AlBSb2 [R3m] by MACE-MPA-0 (machine-learned potential) -> volume 23.9 Å³/atom
RbAlO2 (rubidium aluminate) [Fd-3m], biaxially strained by +1.6% in the (001) plane by PET-OMAD-S (machine-learned potential) -> volume 16.4 Å³/atom; vs experiment: unstrained RbAlO2 (Fd-3m): volume 15.47 Å³/atom (diffraction)
Fe5Co2PdNi2 [P4/mmm], +0.75% uniaxial strain along [001] by PBE -> volume 12.0 Å³/atom
GaAlPSb [R3m] by rVV10 -> volume 25.7 Å³/atom
lithium manganese cobalt oxide Li6Mn2CoO6 [C2/c] by PBE+U -> volume 10.2 Å³/atom
HgMgSeTe [P4/mmm] by LDA -> volume 23.8 Å³/atom
ReSeTe [Pm] by PBE+D3(BJ) -> volume 22.3 Å³/atom
Mg4H7F [Amm2], -1.5% uniaxial strain along [010] by PBEsol -> volume 10.0 Å³/atom
strontium zirconium tin oxide Sr2ZrSnO6 [I4/m] by SevenNet-l3i5 (machine-learned potential) -> volume 14.1 Å³/atom
B2NP [R3m] by PBE -> volume 8.9 Å³/atom
Na2H8AsPO10 [Pm], at 9 gigapascals by PBEsol -> volume 8.4 Å³/atom
strontium titanium zinc germanide SrTiZn6Ge3 [P-6] by BLYP -> volume 18.7 Å³/atom